DFT results

[EAM (force field)] Ag2AuPt (R3m, No. 160) (remark: without LO-TO splitting): highest phonon wavenumber at q = 0 (without LO–TO splitting) = 165 cm⁻¹
[DFT (PBEsol)] C4CrHfSi2 (P3m1, No. 156), constrained to the HfMoSi2C4 lattice (remark: without LO-TO splitting): highest phonon wavenumber at q = 0 (without LO–TO splitting) = 796 cm⁻¹
[r2SCAN meta-GGA] Ni5As (Cmmm) (remark: doubtful; without LO-TO splitting): highest phonon wavenumber at q = 0 (without LO–TO splitting) = 283 cm⁻¹
[SevenNet-0 (machine-learned potential)] MnGa2S4 (I-4), +3% biaxial strain in the (001) plane (remark: without LO-TO splitting): highest phonon wavenumber at q = 0 (without LO–TO splitting) = 314 cm⁻¹
[DFT (PBEsol)] Au2Ga2MgY (P-3m1, No. 164) (remark: without LO-TO splitting): highest phonon wavenumber at q = 0 (without LO–TO splitting) = 244 cm⁻¹
[r2SCAN meta-GGA] CsAuS (Cmcm) (remark: without LO-TO splitting): highest phonon wavenumber at q = 0 (without LO–TO splitting) = 326 cm⁻¹
[vdW-DF2] Sr2TeI2 (P-3m1) (remark: without LO-TO splitting): highest phonon wavenumber at q = 0 (without LO–TO splitting) = 143 cm⁻¹
[r2SCAN meta-GGA] Mg6Tl2N (Fm-3m) (remark: without LO-TO splitting): highest phonon wavenumber at q = 0 (without LO–TO splitting) = 439 cm⁻¹
[DFT (PBEsol)] ordered Cd0.75Hg0.25S0.5Te0.5 (R3m, No. 160) (remark: without LO-TO splitting): highest phonon wavenumber at q = 0 (without LO–TO splitting) = 273 cm⁻¹
[HSE06 hybrid DFT] ilmenite-type MgSnO3 (R-3) (remark: without LO-TO splitting): highest phonon wavenumber at q = 0 (without LO–TO splitting) = 651 cm⁻¹
[r2SCAN meta-GGA] Cd2GeS4 (I-4, No. 82), constrained to the Cd2GeSe4 lattice (remark: without LO-TO splitting): highest phonon wavenumber at q = 0 (without LO–TO splitting) = 349 cm⁻¹
[DFT-LDA] skippenite (Bi2Se2Te), biaxial ε∥ = -0.75%, (0001) plane (remark: without LO-TO splitting): highest phonon wavenumber at q = 0 (without LO–TO splitting) = 170 cm⁻¹; vs experimental value: unstrained Bi2Se2Te (rhombohedral tetradymite-type, R-3m): highest zone-centre phonon = 159 cm⁻¹ (300 K, polarised micro-Raman)
[PET-MAD-S 1.6 (machine-learned potential)] CaGeLa2N (P4/mmm, No. 123) (remark: without LO-TO splitting): highest phonon wavenumber at q = 0 (without LO–TO splitting) = 355 cm⁻¹
[DFT (PBEsol)] AgSe3SrY (Cmcm, No. 63) (remark: without LO-TO splitting): highest phonon wavenumber at q = 0 (without LO–TO splitting) = 193 cm⁻¹
[HSE06 hybrid DFT] AuBCuGaO4 (I-4, No. 82) (remark: without LO-TO splitting): highest phonon wavenumber at q = 0 (without LO–TO splitting) = 875 cm⁻¹
[r2SCAN meta-GGA] Ba2AuIn3 (Cm), +3% biaxial strain in the (001) plane, other dimensions held (remark: without LO-TO splitting): highest phonon wavenumber at q = 0 (without LO–TO splitting) = 124 cm⁻¹
[N12] IrLaSn3 (I4mm, No. 107) (remark: without LO-TO splitting): highest phonon wavenumber at q = 0 (without LO–TO splitting) = 224 cm⁻¹
[r2SCAN meta-GGA] CdPdAu6 (I4/mmm), at 4 GPa (remark: without LO-TO splitting): highest phonon wavenumber at q = 0 (without LO–TO splitting) = 167 cm⁻¹
[SevenNet-0+D3(BJ) (machine-learned potential)] bismuth orthoniobate (BiNbO4) (P2/c, No. 13) (remark: without LO-TO splitting): highest phonon wavenumber at q = 0 (without LO–TO splitting) = 717 cm⁻¹; vs experimental value: BiNbO4 (Pnna): highest zone-centre phonon = 894 cm⁻¹ (powder, Raman scattering at room temperature)
[r2SCAN+D3(BJ)-ATM] BrClO2Sr2Zn (I4mm, No. 107) (remark: without LO-TO splitting): highest phonon wavenumber at q = 0 (without LO–TO splitting) = 500 cm⁻¹
[DFT (PBEsol)] CuLaTe2 (Pmma, No. 51) (remark: without LO-TO splitting): highest phonon wavenumber at q = 0 (without LO–TO splitting) = 255 cm⁻¹
[DFT (PBEsol)] BeGe2N4Zn (I-4, No. 82) (remark: without LO-TO splitting): highest phonon wavenumber at q = 0 (without LO–TO splitting) = 746 cm⁻¹
[r2SCAN meta-GGA] ClCsF6 (R-3m, No. 166), -2% axial strain in the [11-20] direction (remark: without LO-TO splitting): highest phonon wavenumber at q = 0 (without LO–TO splitting) = 600 cm⁻¹
[r2SCAN+D4] CsRbTl2Hg2S4 (P2), +1% biaxial strain in the (001) plane (remark: without LO-TO splitting): highest phonon wavenumber at q = 0 (without LO–TO splitting) = 352 cm⁻¹
[DFT (PBEsol)] In4NSbPAs (Cm), +1.5% uniaxial strain along [010], other dimensions held (remark: without LO-TO splitting): highest phonon wavenumber at q = 0 (without LO–TO splitting) = 484 cm⁻¹
[SevenNet-0 (machine-learned potential)] KLiAl2Si2 (P4mm) (remark: without LO-TO splitting): highest phonon wavenumber at q = 0 (without LO–TO splitting) = 317 cm⁻¹
[EAM (force field)] Al3NiW2 (R-3m, No. 166), ε = -4.5% along [0001], all other strain components zero (remark: doubtful: it relaxed to a cell whose proportions differ from the given one's by over 8%; without LO-TO splitting): highest phonon wavenumber at q = 0 (without LO–TO splitting) = 484 cm⁻¹
[r2SCAN meta-GGA] In2SiO (I-42d) (remark: without LO-TO splitting): highest phonon wavenumber at q = 0 (without LO–TO splitting) = 363 cm⁻¹
[DFT (PBEsol)] ordered In0.4Ga0.4Al0.2As (R3m, No. 160) (remark: without LO-TO splitting): highest phonon wavenumber at q = 0 (without LO–TO splitting) = 356 cm⁻¹
[PET-OMat-S (machine-learned potential)] Al2O6Zn3 (R3m, No. 160) (remark: without LO-TO splitting): highest phonon wavenumber at q = 0 (without LO–TO splitting) = 693 cm⁻¹
[HSE06 hybrid DFT] ZrSnO4 (I41/amd) (remark: without LO-TO splitting): highest phonon wavenumber at q = 0 (without LO–TO splitting) = 867 cm⁻¹
[rVV10] BrHLu (R-3m, No. 166) (remark: without LO-TO splitting): highest phonon wavenumber at q = 0 (without LO–TO splitting) = 1127 cm⁻¹